Task: estimate the DFT (PBE) result for ordered Mg0.5Zn0.5SiO3 (space group No. 146).
Answer: enthalpy of formation -2.4 eV per atom

Q: What does DFT-LDA give for ordered CoNiAs0.5P1.5 (space group No. 25)?
A: The enthalpy of formation is -0.5 eV per atom.

Task: estimate the SevenNet-l3i5 (machine-learned potential) result for Mn2IrCoGe2 (space group No. 187).
Answer: enthalpy of formation -0.2 eV per atom

Task: estimate the DFT (PBEsol) result for ZnTe (space group P6422).
Answer: enthalpy of formation -0.3 eV per atom
Measurements on ZnTe (F-43m) find a formation enthalpy of -119 kJ/mol (at 298 K).

Task: estimate the DFT (r2SCAN) result for Al3In3WO12 (space group No. 146).
Answer: enthalpy of formation -2.4 eV per atom

Q: What does DFT (PBE) give for a two-dimensional (2D) nanosheet of BiSbSe3 (space group No. 160) (1 ML) (remark: doubtful: it includes the strain energy of another functional's geometry)?
A: The enthalpy of formation is -0.3 eV per atom.

Q: What does DFT (r2SCAN) give for a two-dimensional (2D) nanosheet of ordered GeSb2Se1.5Te2.5 (space group No. 8) (1 ML) (remark: doubtful: it includes the strain energy of another functional's geometry)?
A: The enthalpy of formation is -0.1 eV per atom.

Q: What does PET-OMat-S (machine-learned potential) give for γ-TiCu (space group P4/nmm)?
A: The enthalpy of formation is -0.1 eV per atom.
As measured, it has a formation enthalpy of -19.2 kJ/mol (powder, high-temperature calorimetry).